DFT results

Calculations on Ba4GeP in No. 123 with HSEsol yield a DOS near EF (about ±0.4 eV) of 0.464 states/eV per atom.

With HSEsol, we obtain for an ultrathin sheet of ordered GeSe0.5Te0.5 (two layers, turned 180°, Se over a deeper Ge) (remark: doubtful: the run may have ended in a false, metastable or unconverged electronic or spin state) an electron work function of 3.28 eV.

Calculations on ordered Ba3Sn0.5Ge0.5O in No. 123 (1 + 1 superlattice) with r²SCAN yield a formation energy per atom of -1.57 eV per atom.

With MACE-MPA-0 (machine-learned potential), we obtain for CaPd2GeSi in I4mm a Hill shear modulus of 32.18 GPa, a modulus of elasticity (Hill average) of 86.08 GPa, an elastic tensor component C11 of 134.7 GPa, an elastic tensor component C12 of 43.46 GPa, an elastic tensor component C13 of 78.21 GPa and an elastic tensor component C33 of 133.0 GPa.

With r²SCAN, we obtain for CdInNaS3 in No. 8 (remark: doubtful) a reciprocal of the direction-averaged inverse hole effective mass of 1.489 m_e.

With PBEsol, we obtain for AgInSe2 in R-3m an average volume per atom of 21.7 A^3/atom. Experiment gives AgInSe2 (I-42d) a volume of 27.27 Å³/atom (diffraction).

Calculations on ordered Hf0.5Ti0.5Nb2 in No. 12 (2 + 2 superlattice) with PET-OMat-S (machine-learned potential) (remark: doubtful: this method may have relaxed the cell to another structure than the given one) yield a formation energy per atom of 0.05 eV per atom.

Calculations on W2Pt2AlCu in P21/m (2 + 2 superlattice) with MACE-MPA-0 (machine-learned potential) yield a formation energy per atom of -0.31 eV per atom.